{"formula": "trigonal ordered Cd₀.₅Zn₀.₅O", "sg": "#156", "case": "+1.5% equibiaxial strain in (0001)", "xc": "GGA-PBEsol", "cell volume per atom [Å³/atom]": 14.1}
{"formula": "La2CoP2Se", "sg": "P-6m2", "xc": "MACE-MPA-0 (machine-learned potential)", "formation energy from the elements [eV/atom]": -0.69}
{"formula": "zinc-blende CdTe", "sg": "F-43m", "xc": "GW (G0W0 from PBEsol)", "theoretical VBM–CBM gap [eV]": 1.38, "lab value": "band gap 1.5 eV (zinc blende, 300 K, photoreflectance)"}
{"formula": "tetragonal Ga₃SbS₄", "sg": "#139", "case": "-4.5% biaxial strain in (001), no Poisson relaxation", "xc": "MACE-MPA-0 (machine-learned potential)", "energy relative to the unstrained structure [meV per atom]": 44.03, "average in-plane stress (tensile positive) [GPa]": -8.130}